{"formula": "rhombohedral AgCu3O2", "sg": "R-3m", "case": "temperature: 300", "xc": "r²SCAN+U", "lattice thermal conductivity along the most conductive direction at 300 K (BTE, r2SCAN+U) [W/m·K]": 3.26, "κl,avg (300 K, isotopically pure, BTE, r²SCAN+U) [W/m·K]": 2.50, "relative weight of four-phonon processes in the scattering of heat-conducting phonons at 300 K (r2SCAN+U Boltzmann transport) [%]": 20.8, "thermal-conductivity-weighted median phonon mean free path Λ50 at 300 K (Boltzmann transport, r2SCAN with Hubbard U) [nm]": 5.6, "r2SCAN+U phonon thermal conductivity in the a direction at 300 K from Boltzmann transport theory [W/m·K]": 2.10, "lattice thermal conductivity along the b axis at 300 K (BTE, r2SCAN+U) [W/m·K]": 2.10}
{"formula": "monoclinic Ni5O8", "sg": "P2/m", "case": "temperature: 300", "xc": "r²SCAN+U", "remark": "without scattering by spins", "lattice thermal conductivity along the most conductive direction at 300 K (BTE, r2SCAN+U) [W/m·K]": 55.87, "κl,avg (300 K, isotopically pure, BTE, r²SCAN+U) [W/m·K]": 28.61, "r2SCAN+U phonon thermal conductivity in the a direction at 300 K from Boltzmann transport theory [W/m·K]": 16.18, "lattice thermal conductivity along the b axis at 300 K (BTE, r2SCAN+U) [W/m·K]": 55.87, "lattice thermal conductivity along the c axis at 300 K (BTE, r2SCAN+U) [W/m·K]": 8.38}
{"formula": "MgNiO2", "sg": "R-3m", "case": "temperature: 300", "xc": "r²SCAN+U", "remark": "without scattering by spins", "lattice thermal conductivity along the most conductive direction at 300 K (BTE, r2SCAN+U) [W/m·K]": 26.84, "κl,avg (300 K, isotopically pure, BTE, r²SCAN+U) [W/m·K]": 26.69, "r2SCAN+U phonon thermal conductivity in the a direction at 300 K from Boltzmann transport theory [W/m·K]": 26.84, "lattice thermal conductivity along the b axis at 300 K (BTE, r2SCAN+U) [W/m·K]": 26.84, "lattice thermal conductivity along the c axis at 300 K (BTE, r2SCAN+U) [W/m·K]": 21.80}
{"formula": "tetragonal CuO (cupric oxide)", "sg": "P42/mmc", "case": "temperature: 300", "xc": "r²SCAN+U", "remark": "without scattering by spins", "lattice thermal conductivity along the most conductive direction at 300 K (BTE, r2SCAN+U) [W/m·K]": 69.06, "κl,avg (300 K, isotopically pure, BTE, r²SCAN+U) [W/m·K]": 58.57, "r2SCAN+U phonon thermal conductivity in the a direction at 300 K from Boltzmann transport theory [W/m·K]": 69.06, "lattice thermal conductivity along the b axis at 300 K (BTE, r2SCAN+U) [W/m·K]": 69.06, "lattice thermal conductivity along the c axis at 300 K (BTE, r2SCAN+U) [W/m·K]": 32.54, "observed": "CuO (C2/c): thermal conductivity 17.6 W/(m K) (300 K), thermal conductivity 13.5 W/(m K) (298 K)"}
{"formula": "AlCr(BO3)2", "sg": "R-3", "case": "temperature: 300, grain: 20", "xc": "r²SCAN+U", "remark": "without scattering by spins", "lattice thermal conductivity along the most conductive direction at 300 K (BTE, r2SCAN+U) [W/m·K]": 43.48, "κl,avg (300 K, isotopically pure, BTE, r²SCAN+U) [W/m·K]": 42.25, "r2SCAN+U phonon thermal conductivity in the a direction at 300 K from Boltzmann transport theory [W/m·K]": 43.48, "lattice thermal conductivity along the b axis at 300 K (BTE, r2SCAN+U) [W/m·K]": 43.48, "lattice thermal conductivity along the c axis at 300 K (BTE, r2SCAN+U) [W/m·K]": 37.55}
{"formula": "O3-NaCoO2", "sg": "R-3m", "case": "temperature: 300", "xc": "r²SCAN+U", "lattice thermal conductivity along the most conductive direction at 300 K (BTE, r2SCAN+U) [W/m·K]": 53.13, "κl,avg (300 K, isotopically pure, BTE, r²SCAN+U) [W/m·K]": 40.82, "relative weight of four-phonon processes in the scattering of heat-conducting phonons at 300 K (r2SCAN+U Boltzmann transport) [%]": 9.0, "thermal-conductivity-weighted median phonon mean free path Λ50 at 300 K (Boltzmann transport, r2SCAN with Hubbard U) [nm]": 50.4, "r2SCAN+U phonon thermal conductivity in the a direction at 300 K from Boltzmann transport theory [W/m·K]": 53.13, "lattice thermal conductivity along the b axis at 300 K (BTE, r2SCAN+U) [W/m·K]": 53.13, "observed": "thermal conductivity 37 W/(m K) (in the basal plane, 300 K)"}
{"formula": "cubic BeCo2O4", "sg": "Fd-3m", "case": "temperature: 300", "xc": "r²SCAN+U", "lattice thermal conductivity along the most conductive direction at 300 K (BTE, r2SCAN+U) [W/m·K]": 78.52, "κl,avg (300 K, isotopically pure, BTE, r²SCAN+U) [W/m·K]": 78.67, "relative weight of four-phonon processes in the scattering of heat-conducting phonons at 300 K (r2SCAN+U Boltzmann transport) [%]": 2.0, "thermal-conductivity-weighted median phonon mean free path Λ50 at 300 K (Boltzmann transport, r2SCAN with Hubbard U) [nm]": 111.3, "r2SCAN+U phonon thermal conductivity in the a direction at 300 K from Boltzmann transport theory [W/m·K]": 78.52, "lattice thermal conductivity along the b axis at 300 K (BTE, r2SCAN+U) [W/m·K]": 78.52}
{"formula": "tetragonal ZnNiO2", "sg": "P4/mmm", "case": "temperature: 300, grain: 20", "xc": "r²SCAN+U", "remark": "without scattering by spins", "lattice thermal conductivity along the most conductive direction at 300 K (BTE, r2SCAN+U) [W/m·K]": 20.38, "κl,avg (300 K, isotopically pure, BTE, r²SCAN+U) [W/m·K]": 20.17, "r2SCAN+U phonon thermal conductivity in the a direction at 300 K from Boltzmann transport theory [W/m·K]": 20.38, "lattice thermal conductivity along the b axis at 300 K (BTE, r2SCAN+U) [W/m·K]": 20.38, "lattice thermal conductivity along the c axis at 300 K (BTE, r2SCAN+U) [W/m·K]": 18.64}
{"formula": "tetragonal Hg2Ni3SbO8", "sg": "P43212", "case": "temperature: 300", "xc": "r²SCAN+U", "remark": "without scattering by spins", "lattice thermal conductivity along the most conductive direction at 300 K (BTE, r2SCAN+U) [W/m·K]": 2.01, "κl,avg (300 K, isotopically pure, BTE, r²SCAN+U) [W/m·K]": 1.88, "r2SCAN+U phonon thermal conductivity in the a direction at 300 K from Boltzmann transport theory [W/m·K]": 1.80, "lattice thermal conductivity along the b axis at 300 K (BTE, r2SCAN+U) [W/m·K]": 1.80, "lattice thermal conductivity along the c axis at 300 K (BTE, r2SCAN+U) [W/m·K]": 2.01}
{"formula": "tetragonal LiFe2Ga2RhO8", "sg": "P43212", "case": "temperature: 300, grain: 50", "xc": "r²SCAN+U", "remark": "without scattering by spins", "lattice thermal conductivity along the most conductive direction at 300 K (BTE, r2SCAN+U) [W/m·K]": 17.55, "κl,avg (300 K, isotopically pure, BTE, r²SCAN+U) [W/m·K]": 17.43, "r2SCAN+U phonon thermal conductivity in the a direction at 300 K from Boltzmann transport theory [W/m·K]": 17.55, "lattice thermal conductivity along the b axis at 300 K (BTE, r2SCAN+U) [W/m·K]": 17.55, "lattice thermal conductivity along the c axis at 300 K (BTE, r2SCAN+U) [W/m·K]": 16.98}
{"formula": "monoclinic NaCuO2 (sodium cuprate(III))", "sg": "C2/m", "case": "temperature: 300", "xc": "r²SCAN+U", "lattice thermal conductivity along the most conductive direction at 300 K (BTE, r2SCAN+U) [W/m·K]": 40.05, "κl,avg (300 K, isotopically pure, BTE, r²SCAN+U) [W/m·K]": 18.73, "relative weight of four-phonon processes in the scattering of heat-conducting phonons at 300 K (r2SCAN+U Boltzmann transport) [%]": 13.4, "thermal-conductivity-weighted median phonon mean free path Λ50 at 300 K (Boltzmann transport, r2SCAN with Hubbard U) [nm]": 24.8, "r2SCAN+U phonon thermal conductivity in the a direction at 300 K from Boltzmann transport theory [W/m·K]": 6.29, "lattice thermal conductivity along the b axis at 300 K (BTE, r2SCAN+U) [W/m·K]": 40.05}
{"formula": "rhombohedral Mg4VO5", "sg": "R-3m", "case": "temperature: 300", "xc": "r²SCAN+U", "remark": "without scattering by spins", "lattice thermal conductivity along the most conductive direction at 300 K (BTE, r2SCAN+U) [W/m·K]": 30.88, "κl,avg (300 K, isotopically pure, BTE, r²SCAN+U) [W/m·K]": 28.88, "r2SCAN+U phonon thermal conductivity in the a direction at 300 K from Boltzmann transport theory [W/m·K]": 30.88, "lattice thermal conductivity along the b axis at 300 K (BTE, r2SCAN+U) [W/m·K]": 30.88, "lattice thermal conductivity along the c axis at 300 K (BTE, r2SCAN+U) [W/m·K]": 17.61}
{"formula": "delafossite CuRhO2", "case": "temperature: 300", "xc": "r²SCAN+U", "lattice thermal conductivity along the most conductive direction at 300 K (BTE, r2SCAN+U) [W/m·K]": 74.66, "κl,avg (300 K, isotopically pure, BTE, r²SCAN+U) [W/m·K]": 73.94, "relative weight of four-phonon processes in the scattering of heat-conducting phonons at 300 K (r2SCAN+U Boltzmann transport) [%]": 21.9, "thermal-conductivity-weighted median phonon mean free path Λ50 at 300 K (Boltzmann transport, r2SCAN with Hubbard U) [nm]": 78.9, "r2SCAN+U phonon thermal conductivity in the a direction at 300 K from Boltzmann transport theory [W/m·K]": 74.66, "lattice thermal conductivity along the b axis at 300 K (BTE, r2SCAN+U) [W/m·K]": 74.66}
{"formula": "monoclinic VOF (vanadium(III) oxyfluoride)", "sg": "P21/m", "case": "temperature: 300", "xc": "r²SCAN+U", "remark": "without scattering by spins", "lattice thermal conductivity along the most conductive direction at 300 K (BTE, r2SCAN+U) [W/m·K]": 28.90, "κl,avg (300 K, isotopically pure, BTE, r²SCAN+U) [W/m·K]": 16.00, "r2SCAN+U phonon thermal conductivity in the a direction at 300 K from Boltzmann transport theory [W/m·K]": 9.40, "lattice thermal conductivity along the b axis at 300 K (BTE, r2SCAN+U) [W/m·K]": 28.90, "lattice thermal conductivity along the c axis at 300 K (BTE, r2SCAN+U) [W/m·K]": 9.65}
{"formula": "tetragonal CrGeRuO6", "sg": "P42nm", "case": "temperature: 300", "xc": "r²SCAN+U", "remark": "without scattering by spins", "lattice thermal conductivity along the most conductive direction at 300 K (BTE, r2SCAN+U) [W/m·K]": 28.18, "κl,avg (300 K, isotopically pure, BTE, r²SCAN+U) [W/m·K]": 27.45, "r2SCAN+U phonon thermal conductivity in the a direction at 300 K from Boltzmann transport theory [W/m·K]": 25.78, "lattice thermal conductivity along the b axis at 300 K (BTE, r2SCAN+U) [W/m·K]": 25.78, "lattice thermal conductivity along the c axis at 300 K (BTE, r2SCAN+U) [W/m·K]": 28.18}
{"formula": "trirutile Ta2VO6", "case": "temperature: 300", "xc": "r²SCAN+U", "remark": "without scattering by spins", "lattice thermal conductivity along the most conductive direction at 300 K (BTE, r2SCAN+U) [W/m·K]": 10.29, "κl,avg (300 K, isotopically pure, BTE, r²SCAN+U) [W/m·K]": 9.92, "r2SCAN+U phonon thermal conductivity in the a direction at 300 K from Boltzmann transport theory [W/m·K]": 10.29, "lattice thermal conductivity along the b axis at 300 K (BTE, r2SCAN+U) [W/m·K]": 10.29, "lattice thermal conductivity along the c axis at 300 K (BTE, r2SCAN+U) [W/m·K]": 9.15}